DFT results

cadmium metastannate (space group C2/m), point defect $\mathrm{N_{O}}$ (next to 3 Cd and 1 Sn), doped with 16.7% nitrogen | DFT-PBEsol | a 12.05 angstrom | unit-cell parameter b 3.256 angstrom | c lattice constant 7.295 angstrom | mean distance between the dopant and its 4 nearest neighbours 2.189 angstrom | change in average atomic volume -0.052 %
BiSbTe$_3$, sheet | DFT (LDA) | a 4.260 angstrom | unit-cell parameter b 7.400 angstrom | height difference Δz between the highest and lowest atoms 7.436 angstrom
ordered Sc$_{0.8}$Al$_{0.2}$N (space group R$\bar{3}$m), point defect $\mathrm{Sn_{Al}}$, 1-in-4 replacement | DFT-PBE | a 3.157 angstrom | c lattice constant 38.61 angstrom | mean distance between the dopant and its 6 nearest neighbours 2.213 angstrom | change in average atomic volume 1.719 %
Ag$_8$SnSe$_6$ (space group Pmn2$_1$) | DFT-PBE | a 8.102 angstrom | unit-cell parameter b 7.929 angstrom | c lattice constant 11.23 angstrom; vs lab value: a = 7.917, b = 7.822, c = 11.045 Å (on the paper's own axes)
YCo2Ge2 (space group I4/mmm), As substituting for Ge, 1 in 10 | DFT-PBEsol | a 3.899 angstrom | c lattice constant 10.02 angstrom | mean distance between the dopant and its 5 nearest neighbours 2.349 angstrom | change in average atomic volume -0.102 %
carborundum (space group I$\bar{4}$m2), at a (001) biaxial strain of -1.2% | DFT-PBE | a 3.060 angstrom | c lattice constant 4.414 angstrom
Cu2TlInSe4 (space group I-4), Pt substituting for Cu (site 2 of 2), 1 in 8 | DFT-PBE | a 5.919 angstrom | c lattice constant 12.06 angstrom | mean distance between the dopant and its 4 nearest neighbours 2.473 angstrom | change in average atomic volume 1.093 %
ordered Sc$_{0.6}$In$_{0.4}$N (space group R$\bar{3}$m) | DFT (LDA) | a 3.204 angstrom | c lattice constant 38.49 angstrom
muriate of potash (space group Pm$\bar{3}$m), point defect $\mathrm{Ba_{K}}$, 1-in-16 replacement | DFT (LDA) | a 3.640 angstrom | mean distance between the dopant and its 8 nearest neighbours 3.150 angstrom | change in average atomic volume 1.187 %
ordered In$_{0.5}$Ga$_{0.5}$S$_{0.125}$Se$_{0.875}$ (space group Pm), point defect $\mathrm{Pb_{Ga}}$ (site 2 of 4), doped with 25% lead | PBE+D3(BJ) | a 6.894 angstrom | unit-cell parameter b 3.937 angstrom | c lattice constant 16.44 angstrom | mean distance between the dopant and its 4 nearest neighbours 2.812 angstrom | change in average atomic volume 5.132 %
211 MAX phase Nb$_2$AlC, point defect $\mathrm{In_{Al}}$, 1-in-8 replacement | DFT-PBEsol | a 3.097 angstrom | c lattice constant 13.91 angstrom | mean distance between the dopant and its 12 nearest neighbours 3.002 angstrom | change in average atomic volume 1.025 %
Ti$_3$Cr$_2$N$_5$ (space group C2/m) | DFT-PBEsol | a 9.752 angstrom | unit-cell parameter b 2.954 angstrom | c lattice constant 7.096 angstrom | crystal density 5.904 g/cc | average nearest-neighbour interatomic distance 2.015 angstrom | conventional unit-cell parameter β 119.1 deg
ζ′-Au$_5$Sn | DFT-r2SCAN | a 5.134 angstrom | c lattice constant 14.53 angstrom; vs lab value: a = 5.092, c = 14.333 Å (diffraction)
Hf$_3$CN$_2$ (space group P$\bar{3}$m1) | DFT (LDA) | a 3.190 angstrom | c lattice constant 7.788 angstrom | crystal density 13.92 g/cc | average nearest-neighbour interatomic distance 2.238 angstrom | minimum interatomic distance 2.231 angstrom
BaNiF4 (space group Cmc21) | DFT-PBEsol | a 4.136 angstrom | unit-cell parameter b 14.37 angstrom | c lattice constant 5.759 angstrom | crystal density 5.279 g/cc | average nearest-neighbour interatomic distance 2.081 angstrom | mean separation ⟨d⟩ between nickel and its 6 closest neighbors 2.008 angstrom; vs lab value: a = 4.14 Å (on the paper's own axes)
Sc$_6$GaTe$_2$ (space group P$\bar{6}$2m) | DFT-PBEsol | a 7.604 angstrom | c lattice constant 3.894 angstrom
ordered Ba$_{0.5}$Ca$_{0.5}$FCl (space group P4mm), point defect $\mathrm{Se_{F}}$, 1-in-8 replacement | DFT (LDA) | a 4.272 angstrom | c lattice constant 6.772 angstrom | mean distance between the dopant and its 10 nearest neighbours 3.116 angstrom | change in average atomic volume 9.265 %
NaMgBO$_3$ (space group C2/c) | DFT-r2SCAN | a 4.987 angstrom | unit-cell parameter b 8.794 angstrom | c lattice constant 5.476 angstrom | conventional unit-cell parameter β 100.7 deg; vs lab value: a = 5.013, b = 8.801, c = 5.528 Å (295 K, powder X-ray diffraction, on the paper's own axes)
spinel tritin tetranitride (space group Fd$\bar{3}$m) | DFT-PBE | a 9.136 angstrom; vs lab value: a = 9.037 Å (γ, spinel)
ordered Y$_3$In$_{0.5}$Al$_{0.5}$N$_4$ (space group C2/m) | DFT-PBEsol | a 21.68 angstrom | unit-cell parameter b 3.383 angstrom | c lattice constant 5.842 angstrom | conventional unit-cell parameter β 94.87 deg
LiInAsCl (space group R3m), point defect $\mathrm{I_{Cl}}$, 1-in-7 replacement | DFT-PBEsol | a 4.234 angstrom | c lattice constant 20.37 angstrom | mean distance between the dopant and its 4 nearest neighbours 2.858 angstrom | change in average atomic volume 1.915 %
ordered In$_{0.5}$Ga$_{0.5}$S$_{0.25}$Se$_{0.75}$ (space group P3m1), point defect $\mathrm{Zn_{In}}$ (next to 1 Ga and 3 Se), 1-in-8 replacement | PBE+D3(BJ) | a 3.869 angstrom | c lattice constant 15.75 angstrom | mean distance between the dopant and its 4 nearest neighbours 2.450 angstrom | change in average atomic volume -2.074 %
ordered W$_{0.5}$Mo$_{0.5}$SeTe (space group Imm2), point defect $\mathrm{P_{Se}}$ (next to 3 W), doped with 25% phosphorus | PBE+D3(BJ) | a 3.407 angstrom | unit-cell parameter b 26.11 angstrom | c lattice constant 5.827 angstrom | mean distance between the dopant and its 3 nearest neighbours 2.409 angstrom | change in average atomic volume -2.558 %
ordered PbZr$_{0.5}$Ti$_{0.5}$O$_3$ (space group P4mm) | DFT-PBEsol | a 3.989 angstrom | c lattice constant 8.436 angstrom